Computed values

formula  space group  case  theory  remark  magnetization M [Bohr magnetons per atom]  lab value
γ′-Ni3Al  Pm-3m  -  WC  -  0.18  saturation moment per atom = 0.0575 μB (L12)
tetragonal intermetallic V4Fe5Ga  P4/mmm  (110) face, 4.0-Å-thick slab  LDA  doubtful  0.19  -
Fe3S4  C2/m  -  TM  -  0.54  Fe3S4 (Fd-3m): saturation moment per atom = 0.4843 μB (powder, 10 K, magnetometry)
rhombohedral intermetallic CoCuAl5  R3m  -  optPBE-vdW  -  0.08  -
Mn2As (manganese arsenide)  -  (110) slab, about 8 Å thick, with copper in place of the outermost manganese  r2SCAN  -  1.01  -
tetragonal HfFe4Ge6 (hafnium iron germanide)  I-42m  (001) face, 4.3-Å-thick slab  r2SCAN  -  1.01  -
tetragonal intermetallic Zr5RuFe4  P4/mmm  (110) face, 8.9-Å-thick slab  r2SCAN  -  0.47  -
trigonal intermetallic Sc4Co6InGa  P-3m1  -  PBEsol+SOC  doubtful  0.12  -
monoclinic intermetallic CoPt3Ni2  C2/m  -  rev-vdW-DF2  -  0.70  -
tetragonal intermetallic Zr3Mn2Zn  P4/mmm  (110) face, 6.8-Å-thick slab  r2SCAN  -  0.56  -
KIrF6 (potassium iridium fluoride)  -  (11-20) slab, around 8 Å in thickness, indices relative to the ordered structure's axes  LDA  -  0.25  -
orthorhombic intermetallic Ti4CoIr3  Cmmm  -  HSE12  -  0.27  -
rhombohedral NiLaO3  -  (11-20) face, 8.1-Å-thick slab  HSEsol  -  0.20  -
trigonal Li2UN2 (lithium uranium nitride)  P-3m1  -  PBEsol+SOC  -  0.23  -
trigonal CsInVCl6 (cesium indium vanadium chloride)  P312  -  r2SCAN  not the ground state  0.33  -
monoclinic CoI2O6  P2_1  -  PBEsol  -  0.33  -
NpSe  Fm-3m  -  LDA+SOC  -  1.54  -
cubic intermetallic CrIr3  Pm-3m  -  mBEEF  -  0.35  -
tetragonal Cr2CoB2 (chromium cobalt boride)  P4/mbm  (101) face, 6.5-Å-thick slab  r2SCAN+rVV10  -  1.01  -
HfMnIrRh  F-43m  -  PBEsol+SOC  -  1.19  -
intermetallic Fe2Al  -  (0001) slab, ≈10-Å-thick layer, film plane {111} in the underlying cubic frame  HSE06  -  1.78  -
Fe2PVO7  -  (010) film, about 8 Å thick ({11-20} on the underlying hexagonal axes), with S for the outermost O  HISS  -  0.73  -
monoclinic FeAuSb4 (iron gold antimonide)  P2_1/c  (010) face, 12.8-Å-thick slab  PBEsol  -  0.09  -
LiMnIrO6  P312  (11-20) surface, 10.0 Å film  r2SCAN  -  0.44  -